First-principles data

intermetallic MnFe2Co2 (space group Imm2), uniaxially strained by -2% along [100] by DFT (PBEsol) (remark: doubtful) -> density of electronic states g(E) within roughly 0.2 eV on either side of the Fermi level 1.550 states/eV per atom, spin polarization near the Fermi level 2.91 %, maximum local spin moment 1.393 μ_B, strain energy per atom 3.501 meV atom⁻¹, uniaxial tensile stress (negative in compression) -6.401 GPa
ordered Hg0.5Zn0.5S0.5Te0.5 (space group P3m1), pressure: 4.5 GPa by SevenNet-0 (machine-learned potential) -> volume 26 A^3/atom
ordered Hf0.5Zr0.5 (space group P-6m2), biaxially strained by +2% in the (0001) plane by PET-MAD-S 1.6 (machine-learned potential) -> lowest Γ-point phonon frequency excluding acoustic modes (imaginary reported as negative) 92.75 cm⁻¹
intermetallic AuAg2In3 (space group Amm2), uniaxially strained by +2% along [100] by DFT-LDA -> density of electronic states g(E) within roughly 0.2 eV on either side of the Fermi level 0.293 states/eV per atom, strain energy per atom 2.037 meV atom⁻¹, uniaxial tensile stress (negative in compression) 1.698 GPa
TaNb2VO10 (space group Pm), +2% uniaxial strain along [010], other dimensions held by r2SCAN meta-GGA -> directional harmonic mean hole mass ⟨1/m_h*⟩⁻¹ 2.584 m_e, strain energy per atom 4.778 meV atom⁻¹, uniaxial tensile stress (negative in compression) 6.025 GPa
LaVMo2 (space group P2/m), on the lattice of HfVMo2 by PET-OMat-S (machine-learned potential) (remark: without LO-TO splitting) -> maximum zone-center phonon frequency (no LO-TO splitting) 253 cm⁻¹
ordered Sn0.125Si0.875 (space group P-43m) by DFT (PBEsol) -> volume 22 A^3/atom
AlVTe4, sheet, -0.8% biaxial strain in its plane by DFT (PBEsol) -> total magnetic moment per atom 0.2 Bohr magnetons per atom
Mo2WS9 (space group P-3m1) by PET-MAD-S 1.6 (machine-learned potential) -> lowest Γ-point phonon frequency excluding acoustic modes (imaginary reported as negative) 10.16 cm⁻¹
ordered Sn0.5Si0.5O2 (space group P-421m), lattice fixed to that of SnGeO4 by DFT (PBEsol) -> single-crystal elastic constant C13 108.5 GPa, single-crystal elastic constant C33 407.8 GPa, single-crystal elastic constant C44 96.49 GPa, Poisson's ratio (Voigt–Reuss–Hill average) 0.205, speed of sound (longitudinal, polycrystalline) 7.116 km/s, transverse elastic wave velocity in the polycrystal 4.336 km/s
Zr2Ti2NbN5 (zirconium titanium niobium nitride) (space group Immm), biaxially strained by -1.5% in the (100) plane by vdW-DF-cx -> volume 11 A^3/atom
CoSi2 (cobalt silicide) (space group P-3m1) by DFT (PBE) -> heat of formation -0.2 eV per atom [measured: CoSi2 (Fm-3m): formation enthalpy = -102.9 kJ/mol, or -0.3555 eV/atom]
Be2KBO3F2 (space group R32), [11-20] axis strained by +1.6%, remaining dimensions unchanged by HSE06@PBE -> computed E_g^dir 7.982 eV [measured: unstrained Be2KBO3F2 (R32): optical gap = 9.7 eV (7 K, lowest)]
MgCu2-type Pd2Sr, lattice fixed to that of SrRh2 by DFT (PBEsol) (remark: without LO-TO splitting) -> maximum zone-center phonon frequency (no LO-TO splitting) 257 cm⁻¹
antifluorite Rb2S (space group Fm-3m) by DFT (PBEsol) -> bulk modulus B_0 18 GPa
intermetallic CoNiCu (space group P3m1), biaxially strained by -0.75% in the (10-10) plane by DFT-LDA -> c 5.980 Å, crystallographic density D_x 9.812 g/cc, mean NN distance 2.393 Å, shortest Ni nearest-neighbour distance 2.381 Å, longest Ni–neighbour distance in the first coordination sphere 2.466 Å, out-of-plane strain normal to (10-10) 0.629 %
ordered AuIn1.5Al0.5 (space group Cmmm) by DFT (PBEsol) -> crystallographic density D_x 9.682 g/cc, mean NN distance 2.708 Å, unit-cell parameter a 9.152 Å, length of lattice vector b 12.81 Å, c 4.477 Å, avg. NN distance at the Au site (8 neighbors) 2.777 Å
FeAsS (space group P21/c), biaxially strained by -0.75% in the (001) plane by r2SCAN meta-GGA (remark: doubtful) -> directional harmonic mean hole mass ⟨1/m_h*⟩⁻¹ 1.909 m_e
TaSbO5 (space group Pm), biaxially strained by -3% in the (001) plane by DFT (PBEsol) -> unit-cell parameter a 3.752 Å, length of lattice vector b 3.720 Å, c 6.689 Å, crystallographic density D_x 6.961 g/cc, mean NN distance 1.902 Å, shortest Ta nearest-neighbour distance 1.887 Å
NiAs-type MoN (space group P63/mmc), at 2.5 GPa by DFT (PBE) -> volumetric strain -0.707 %
YSe2VO8 (space group Aem2) by r2SCAN meta-GGA -> total magnetic moment per atom 0.0 Bohr magnetons per atom
In2Ti4CN (space group P-3m1) by DFT (PBEsol) -> volume 14 A^3/atom
ordered GaSb0.25As0.75 (space group P-43m) by DFT (PBE) -> volume 25 A^3/atom
MgSiSb2 (space group P4/mmm) by DFT (PBEsol) -> volume 22 A^3/atom
ZnGa2SiO6 (space group P4/mmm) by SevenNet-0 (machine-learned potential) -> volume 10 A^3/atom
intermetallic Co2Pd (space group Cmcm), ferromagnetically ordered by DFT (PBE) -> density of electronic states g(E) within roughly 0.2 eV on either side of the Fermi level 0.879 states/eV per atom, spin polarization near the Fermi level -68.42 %, maximum local spin moment 1.816 μ_B
GaAl3As3Sb (space group R3m) by DFT (PBEsol) -> heat of formation -0.3 eV per atom
theta-Al2O3, biaxially strained by +2% in the (001) plane by PET-OMAD-S+D3(BJ) (machine-learned potential) -> lowest Γ-point phonon frequency excluding acoustic modes (imaginary reported as negative) 186.5 cm⁻¹
InTe (space group Fm-3m) by DFT (PBE) -> density of electronic states g(E) within roughly 0.2 eV on either side of the Fermi level 0.507 states/eV per atom
BaMnSb2 (barium manganese antimonide) (space group I4/mmm), uniaxially strained by -0.75% along [110] by DFT (PBE) -> volume 31 A^3/atom [measured: unstrained BaMnSb2 (I4/mmm): volume = 31.22 Å³/atom (diffraction)]
TiNbSi4 (titanium niobium silicide) (space group F222), uniaxially strained by -1.6% along [100] by DFT (PBEsol) -> longest Si–neighbour distance in the first coordination sphere 3.238 Å, mean strain normal to the load axis 0.248 %
Ge3Si2C (space group Imm2), at 5 GPa by DFT (PBEsol) -> unit-cell parameter a 3.558 Å, length of lattice vector b 3.651 Å, c 15.54 Å, crystallographic density D_x 4.706 g/cc, mean NN distance 2.167 Å, shortest Si nearest-neighbour distance 2.002 Å